Computed values

crystal, space group, case, method, remark, ionisation energy [eV], measured
RbCl, Pm-3m, "(110) surface, 8.2 Å film", PBE+D3(BJ), -, 5.4, -
In₃PAsSb, Imm2, "(010) facet, film 4.4 angstroms in thickness", r2SCAN, -, 5.0, -
vacancy-ordered double perovskite SnCs₂Cl₆, -, "(111) facet, film 12.4 angstroms in thickness", r2SCAN, -, 7.1, -
SnPbO₂, P4/nmm, "2D form, 5-layer stack", HSE06@PBE, doubtful, 3.8, -
2H-SiC, -, "(112̄0) facet, H-capped slab of thickness 6.2 Å", BLYP+D3, -, 5.2, -
Al₄GeO₈, C2/m, "(001) facet, film 7.6 angstroms in thickness", PBE0@PBE, -, 8.3, -
PbF₄, I4/mmm, "2D form, 2-layer stack", PBE+D3(BJ), -, 10.6, -
ScGeBiTe4, R3m, "sheet, 1 layer", r2SCAN, doubtful, 6.0, -
GeSe, -, 2D form, r2SCAN, -, 4.2, -
InSc₂Y₃N₆, -, "thin film exposing the (010) face, film thickness ca. 7 Å, Miller indices {110} in the underlying tetragonal lattice, La substitution at the outermost Y positions", HSE06, -, 2.6, -
ordered InSbSe₀.₅Te₂.₅, Cm, "(010) facet, film 4.3 angstroms in thickness", PBE, -, 5.3, -
In2AlN3, Cmc21, "(100) surface, 15.3 Å film", LDA, -, 5.6, -
WSe₂, -, 2D form, LDA, -, 5.4, -
In2GaP3, Imm2, "(010) surface, 18.2 Å film", PBEsol, -, 5.1, -
baddeleyite-type HfO₂, -, "(001) facet, film 13.1 angstroms in thickness", PW91, -, 7.0, -
tetragonal MgF₂, -, "(001) facet, film 4.5 angstroms in thickness", PW91, -, 7.6, -
ZnO, -, "(101̄0) facet, film 11.4 angstroms in thickness", r2SCANh+D4, -, 6.6, ionisation energy 7.82 eV ((10-10) face)
InAgI₄, P2/m, "2D form, 3-layer stack", r2SCAN, -, 5.8, -
CuPt-ordered Ga₀.₅Al₀.₅As, R3m, "(112̄0) facet, film 10.2 angstroms in thickness", PBE+D3(BJ), -, 5.1, -
wurtzite AlP, P63mc, "(11-20) surface, 3.9 Å film", PBE+rVV10L, -, 6.0, -
Ga3Al2P5, R3m, "(11-20) surface, 5.8 Å film", PBEsol, -, 5.5, -
In5P2As3, R3m, "(11-20) surface, 4.3 Å film", PBE, -, 5.2, -
LuLaO₃, P3m1, "(112̄0) facet, film 7.5 angstroms in thickness", PBEsol, -, 4.1, -
P-AuBr, -, "2D form, 1L", PBE+D3(BJ), -, 5.3, -
Li3As, Pm-3m, "(111) surface, 4.5 Å film", LDA, -, 4.3, -
In2SeS, Pmn21, "(100) surface, 8.1 Å film", MS2, -, 5.6, -
Al₂NP, R3m, "(112̄0) facet, film 3.5 angstroms in thickness", LDA, -, 5.9, -
ordered MoS₀.₅Se₁.₅, P2₁/m, "2D form, 1L", PBE+D3(BJ), doubtful, 5.3, -
Si3N4, -, "(0001) film, about 7 Å thick, with P for the outermost N", LDA, -, 6.1, -
ordered PbSe₀.₅Te₀.₅, R3̄m, "(112̄0) facet, film 4.4 angstroms in thickness", BLYP, -, 4.6, -
Al₃PAsSb, Cm, "(010) facet, film 4.1 angstroms in thickness", r2SCAN, -, 5.8, -
vacancy-ordered double perovskite SnRb₂Br₆, -, "(111) facet, film 18.4 angstroms in thickness", rSCAN, -, 6.7, -